Calculated properties

| Crystal | Symmetry | Functional | Volume [Å^3/atom] | experiment |
|---|---|---|---|---|
| CdGaAsS | R3m | PBEsol | 23.6 | - |
| scandium aluminate | P2₁/m | MACE-MPA-0 (machine-learned potential) | 12.2 | ScAlO3 (Pnma): volume 9.30 Å³/atom (293 K, diffraction) |
| Hf₃ZrSe₁₂ | Cm | r2SCAN+rVV10 | 23.7 | - |
| Ba2TiSnO6 | P4/mmm | HSE06 | 13.3 | - |